{"compound": "TlHgCl₃", "space_group": "Pnma", "method": "HSE06 hybrid DFT", "E_f [eV per atom]": -0.89}
{"compound": "Th3P4-type La₃Te₄", "method": "vdW-DF2", "E_f [eV per atom]": -1.59}
{"compound": "AsSeI", "space_group": "P2₁/c", "method": "DFT (PBE)", "E_f [eV per atom]": -0.19}
{"compound": "Na2Ga2GeS6", "space_group": "Fdd2", "method": "PBE0", "E_f [eV per atom]": -0.94}
{"compound": "CrB-type niobium monoboride", "space_group": "Cmcm", "method": "rev-vdW-DF2", "E_f [eV per atom]": -0.80}
{"compound": "lithia", "space_group": "Fm3̄m", "system": "on the r2SCAN structure", "method": "RPA", "E_f [eV per atom]": -2.05, "experiment": "formation enthalpy -598 kJ/mol, or -2.066 eV/atom (298 K, Kubaschewski thermochemical tables)"}
{"compound": "Na2Ta4O11", "space_group": "R-3c", "method": "r2SCAN0", "E_f [eV per atom]": -3.03}
{"compound": "stannite copper cadmium tin selenide", "method": "DFT-LDA", "E_f [eV per atom]": -0.33}